Computed values

Crystal; Space group; Case; Theory; Volume per atom [Å^3/atom]; expt.
1T-TaTe₂; P3̄m1, trigonal; -; r²SCAN+rVV10; 27.3; TaTe2 (C2/m): volume = 26.32 Å³/atom (diffraction)
Y₁₁PtF₃₆; P1, triclinic; -; r²SCAN; 11.6; -
2H-TaSe₂; -; -; r²SCAN+D4; 22.6; volume = 21.58 Å³/atom (diffraction)
KNbO₃; R3̄, rhombohedral; -; HSE06; 15.2; KNbO3 (P4mm): volume = 12.98 Å³/atom (diffraction)
Ba₃CaPb₂O₈; Pm, monoclinic; -; r²SCAN; 17.0; -
Hg₃BeSe₄; I4̄2m, tetragonal; -; r²SCANh; 25.6; -
Y₅Si₄; P2₁/c, monoclinic; -; r²SCAN; 23.5; -
Na₄Ti₅O₁₂; Cm, monoclinic; -; r²SCAN; 11.5; Na4Ti5O12 (P3): volume = 11.15 Å³/atom (295 K, diffraction)
Ca₃RuO₆; P2₁/c, monoclinic; -; r²SCAN; 12.6; -
Ni₁₂Pt₂Si₇; P6̄, hexagonal; -; r²SCAN; 11.5; -
GdPt₄In; F4̄3m, cubic; -; r²SCAN; 18.3; -
titanite-type CaAlSiO₄F; -; -; r²SCAN; 10.8; volume = 10.76 Å³/atom (diffraction)
Ti₄CN₃; R3̄m, rhombohedral; -; PBEsol; 9.4; -
Bi2Mg4O9; P1; no spin; r²SCAN; 11.5; -
Y₂RhSi; Amm2, orthorhombic; -; r²SCAN; 21.9; -
NaBa₄B₃N₆; Im3̄m, cubic; -; r²SCAN; 17.7; volume = 17.72 Å³/atom (diffraction)
Zr8C4O3; C2/m; -; PBEsol; 13.1; -
PtTa₁₁N₁₂; R32, rhombohedral; -; r²SCAN; 10.9; -
CsMgScTe3; Cmcm; -; r²SCAN+rVV10; 34.9; -
La₂₇RhPt₁₇; P1, triclinic; -; r²SCAN; 27.9; -
SrLaAlO₄; I4mm, tetragonal; -; r²SCAN; 12.7; -
Ti₄GaC₃; P6₃/mmc, hexagonal; -; r²SCAN; 11.9; -
Fe31IrPd32; I4/mmm; -; r²SCAN; 13.7; -
Sc2GaTe; P63/mmc; -; LDA; 22.1; -